Calculated properties

| Compound | Symmetry | Method | Remark | Calculated band gap [eV] | lab value |
|---|---|---|---|---|---|
| C-type Dy2O3 | - | HSE06 | 4f levels left out | 5.5 | band gap = 4.8 eV |
| BeGeAs2 | I-42d | DD-r2SCANH with spin-orbit coupling | - | 1.2 | - |
| ZnGaAsS | R3m | an optimally tuned hybrid with spin-orbit coupling | - | 2.0 | - |
| SrSbO2Cl | Cmcm | HSE06 | - | 4.2 | - |
| LaDyIn2O6 | Pmn2_1 | HSE06 | 4f levels left out | 4.3 | - |
| CaPbZr2O6 | Pmc2_1 | DD-r2SCANH with spin-orbit coupling | - | 4.8 | - |
| Sr2MgH6 | P-3 | HSE06 | - | 3.7 | - |
| SrIr4B4 | P42/n | r²SCAN | - | 0.0 | - |
| ilmenite-type TiSnO3 | R-3 | r2SCAN+rVV10 | - | 1.2 | band gap = 1.82 eV (powder, diffuse reflectance) |
| half-Heusler MgNiSb | F-43m | r2SCAN+rVV10 | - | 0.0 | - |
| PbAu2F8 | P-1 | HSE06 | - | 3.0 | - |
| Sr2Si5N8 | Pmn2_1 | DD-r2SCANH with spin-orbit coupling | - | 5.3 | band gap = 4.68 eV (orthorhombic, powder, diffuse reflection spectroscopy) |